{"compound": "Cr₇Ge", "space_group": "Pm3̄", "method": "r2SCAN", "density of states within about 0.2 eV of the Fermi level [states/eV per atom]": 0.762}
{"compound": "Mo₃Au₂", "space_group": "I4/mmm", "method": "LDA", "remark": "doubtful: it includes the strain energy of another functional's geometry", "formation energy [eV/atom]": 0.18}
{"compound": "MnGa₂Se₄", "space_group": "I4̄", "system": "-1.2% (001) biaxial strain", "method": "PET-OMat-S (machine-learned potential)", "lowest optical phonon at the zone centre (negative if imaginary) [cm⁻¹]": 69.18}
{"compound": "LuZrN₂", "space_group": "R3̄m", "method": "PBEsol", "bulk modulus [GPa]": 229}
{"compound": "LaScSbTe", "space_group": "R3m", "method": "r2SCAN", "resistivity times mean free path, ρλ (in the basal plane) [10⁻¹⁶ Ω m²]": 21.61, "resistivity times mean free path, ρλ (along c) [10⁻¹⁶ Ω m²]": 18.62}
{"compound": "RhPtAl₂", "space_group": "Cmmm", "method": "PBEsol", "lowest optical phonon at the zone centre (negative if imaginary) [cm⁻¹]": 39.52}
{"compound": "Mg₂ZrRh₄In", "space_group": "P4/mmm", "method": "PBEsol", "formation energy [eV/atom]": -0.68}
{"compound": "Fr₂GeCl₄", "space_group": "I4/mmm", "method": "PBEsol", "lowest optical phonon at the zone centre (negative if imaginary) [cm⁻¹]": -67.27}
{"compound": "Ba₄PbO₅", "space_group": "I4", "method": "TM", "hole mass (harmonic mean over directions) [m_e]": 1.268}
{"compound": "ordered In₀.₅Al₀.₅P₀.₅As₀.₅", "space_group": "R3m", "system": "(0001) plane strained biaxially by +3%, remaining dimensions unchanged", "method": "PET-OMat-S (machine-learned potential)", "energy relative to the unstrained cell [meV/atom]": 20.41, "mean in-plane stress, positive in tension [GPa]": 4.051}
{"compound": "Nb2Co5Rh", "space_group": "I4/mmm", "method": "r2SCAN", "formation energy [eV/atom]": -0.07}
{"compound": "L10 FePt", "space_group": "P4/mmm", "system": "+3% [100] uniaxial strain", "observed": "unstrained FePt (P4/mmm): volume 13.70 Å³/atom (diffraction)", "method": "MEAM (force field)", "volume [Å³/atom]": 13.4}
{"compound": "CdZn₂S₂Se", "space_group": "C222", "method": "HSE06", "calculated band gap [eV]": 1.84}
{"compound": "TiTaGaAl", "space_group": "Pmmm", "method": "HSE06", "lowest optical phonon at the zone centre (negative if imaginary) [cm⁻¹]": 152.0}
{"compound": "Sc2NS", "space_group": "R-3m", "method": "SevenNet-l3i5 (machine-learned potential)", "bulk modulus [GPa]": 122}
{"compound": "MgSb4O8", "space_group": "P-1", "method": "HSE06", "lowest optical phonon at the zone centre (negative if imaginary) [cm⁻¹]": -169.6}
{"compound": "Pb₃Sn₂SeTe₄", "space_group": "I4mm", "system": "+1.2% [100] uniaxial strain", "method": "r²SCAN+rVV10", "volume [Å³/atom]": 32.4}
{"compound": "Ni₂Ga₂Ge", "space_group": "P3̄m1", "method": "SevenNet-0 (machine-learned potential)", "elastic constant C44 [GPa]": 27.63, "Poisson's ratio (Hill average)": 0.391, "longitudinal speed of sound in a polycrystal [km/s]": 4.653, "transverse speed of sound in a polycrystal [km/s]": 1.968, "elastic Debye temperature [K]": 273.5}
{"compound": "ZrAuGa", "space_group": "C2/m", "method": "SevenNet-0 (machine-learned potential)", "remark": "without LO-TO splitting", "highest zone-center phonon frequency [cm-1]": 208}
{"compound": "RbInSe", "space_group": "Cmcm", "system": "+2% [010] uniaxial strain", "method": "r2SCAN", "remark": "doubtful: the gap is so narrow that the bands may be crossed or inverted", "calculated band gap [eV]": 0.11}
{"compound": "Mg2PtCu", "space_group": "Cmmm", "system": "on the lattice of Mg2PtPd", "method": "LDA", "remark": "doubtful", "mean Fermi velocity [10⁵ m/s]": 8.156}
{"compound": "SrPbTi₂O₆", "space_group": "Pmm2", "method": "MACE-MPA-0 (machine-learned potential)", "remark": "without LO-TO splitting", "highest zone-center phonon frequency [cm-1]": 703}
{"compound": "AsSCl", "space_group": "P6₃mc", "method": "LDA", "volume [Å³/atom]": 21.2}
{"compound": "PtRhB₂", "space_group": "I4̄m2", "method": "r²SCAN+D3(BJ)+SOC", "density of states within about 0.2 eV of the Fermi level [states/eV per atom]": 0.456, "mean Fermi velocity [10⁵ m/s]": 4.888}
{"compound": "LiYTe2", "space_group": "R-3m", "method": "LMBJ", "mean electron effective mass [m_e]": 0.41}
{"compound": "ordered InAs₀.₅P₀.₅", "space_group": "Cm", "method": "PET-OMat-S (machine-learned potential)", "highest zone-centre vibration of the computed cell [cm⁻¹]": 292.4, "energy of mixing from InP and InAs in the P63mc structure [meV/atom]": 7.116}
{"compound": "MgGeP2", "space_group": "I-42d", "system": "+0.75% shear strain between [100] and [001]", "method": "HSE06", "remark": "without LO-TO splitting", "highest zone-center phonon frequency [cm-1]": 393}
{"compound": "ScFClI", "space_group": "R3m", "method": "r²SCAN+D3(BJ)", "bulk modulus [GPa]": 34}
{"compound": "alpha-Pt₂Si", "method": "PBEsol", "remark": "without LO-TO splitting", "highest zone-center phonon frequency [cm-1]": 341}
{"compound": "KPt2As2", "space_group": "I4/mmm", "system": "on the lattice of KCo2As2", "method": "PET-OMat-S (machine-learned potential)", "remark": "without LO-TO splitting", "highest zone-center phonon frequency [cm-1]": 251}
{"compound": "ZnAt₂", "space_group": "P3̄m1", "method": "BEEF-vdW", "elastic constant C44 [GPa]": 1.18}
{"compound": "Sc3Cu2Al", "space_group": "P4/mmm", "method": "LDA", "volume [Å³/atom]": 16.7}